DFT results

| Crystal | Symmetry | experiment | Functional | ΔEf [eV atom⁻¹] |
|---|---|---|---|---|
| C8H12N2S4 | P21/c | - | r2SCAN+rVV10 | -0.03 |
| Mn2O(PO4) | Pnnm | - | r2SCAN+U | -2.32 |
| Ca2Ir3Al | P63/mmc | - | r²SCAN | -0.65 |
| Pd6PtAl | P4/mmm | - | r²SCAN | -0.33 |
| PuP5 | P21/m | - | r²SCAN | -0.56 |
| Zr2CoRh | Pmn21 | - | r²SCAN | -0.51 |
| Ag5Zn2 | C2/c | - | r²SCAN | -0.01 |
| K3Tm2YSe6 | C2/m | - | r2SCAN+rVV10 | -2.05 |
| CaAl3Ge | I4mm | - | r²SCAN | -0.26 |
| Sc4Pt2Cu3 | P-3m1 | - | r²SCAN | -0.68 |
| PbScPuO6 | P-31c | - | r²SCAN | -2.52 |
| In3VF6 | Pnnm | - | r2SCAN+U | -2.38 |
| CaPd(CO3)2 | R-3 | - | r²SCAN | -1.70 |
| CaAg2 | Imma | formation enthalpy = -72.31 kJ/mol (KHg2 type, solution calorimetry) | r²SCAN | -0.28 |
| Rb3Sr2PaS6 | C2/m | - | r2SCAN+rVV10 | -2.01 |
| zinc orthosilicate (Zn2SiO4) | I-42m | Zn2SiO4 (willemite, R-3): formation enthalpy = -1636.5 kJ/mol (298 K) | r²SCAN | -2.23 |
| HfCoCuSn | F-43m | - | r²SCAN | -0.21 |
| Pt5AuZn2 | Pbam | - | r²SCAN | -0.31 |
| YFe8Al4 | I4/mmm | - | r²SCAN | -0.18 |
| Mn2Pd3Al | P2/m | - | r²SCAN | -0.66 |
| K2MnHf2Se6 | C2/m | - | r2SCAN+rVV10 | -1.47 |
| Hf2RuIn | P4/mmm | - | r²SCAN | -0.46 |
| Na3Li4Sn2 | P-3m1 | - | r²SCAN | -0.31 |
| ZnSi2P3 | Imm2 | - | r²SCAN | -0.22 |